{"formula": "CrB2", "sg": "R-3m", "case": "(01-12) surface", "xc": "r²SCAN", "work function [eV]": 4.23, "experiment": "CrB2 (P6/mmm): work function = 3.1 eV (thermionic emission)"}
{"formula": "Tl3IO6", "sg": "R3", "case": "(0001) surface", "xc": "r²SCAN", "surface energy [J/m2]": 0.05}
{"formula": "cubic Lu2IrIn", "sg": "Fm-3m, #225", "xc": "r2SCAN+rVV10", "magnetic moment [μB/atom]": 0.00}
{"formula": "LaMg3Sb5Se6S6", "sg": "Cm", "xc": "r²SCAN", "volume [Å³/atom]": 27.5}
{"formula": "orthorhombic BiCuTe2", "sg": "Pnma, #62", "xc": "HSE06", "calculated least direct gap [eV]": 1.09}
{"formula": "tetragonal ReTc2Si(102) surface", "sg": "P4/mmm, #123", "xc": "r²SCAN", "surface energy [J/m2]": 2.36}
{"formula": "Cs3NiO3", "sg": "P21/c", "case": "temperature: 300", "xc": "r2SCAN+U", "remark": "without scattering by spins", "lattice thermal conductivity in its best direction at 300 K by the Boltzmann equation in r2SCAN+U [W/(m K)]": 0.58, "mean lattice thermal conductivity with one isotope of each element at 300 K by the Boltzmann equation in r2SCAN+U [W/(m K)]": 0.49, "lattice thermal conductivity along a at 300 K by the Boltzmann equation in r2SCAN+U [W/(m K)]": 0.51, "lattice thermal conductivity along b at 300 K by the Boltzmann equation in r2SCAN+U [W/(m K)]": 0.45, "lattice thermal conductivity along c at 300 K by the Boltzmann equation in r2SCAN+U [W/(m K)]": 0.47}
{"formula": "orthorhombic AlVO4", "sg": "Cmcm, #63", "xc": "HSE06", "calculated band gap [eV]": 4.74}
{"formula": "cubic Y4BiTe3", "sg": "Pm-3m, #221", "xc": "r²SCAN", "volume [Å³/atom]": 29.8}
{"formula": "tetragonal ZnGeAs2", "sg": "P-42c, #112", "xc": "HSE06", "calculated band gap [eV]": 0.23, "experiment": "ZnGeAs2 (I-42d): band gap = 1.15 eV"}
{"formula": "monoclinic LaNdRhIrO6", "sg": "Cm, #8", "case": "temperature: 300", "xc": "r²SCAN", "lattice thermal conductivity along c at 300 K by the Boltzmann equation in r2SCAN [W/(m K)]": 15.01}
{"formula": "tetragonal In2SiTe", "sg": "I-42d, #122", "case": "temperature: 300, bands: hse06, carriers: electrons, doping: 19", "xc": "phonons at Γ and the response to a field (r2SCAN+rVV10)", "static permittivity, as AMSET was given it": 15.0, "polar phonon's effective energy [meV]": 20}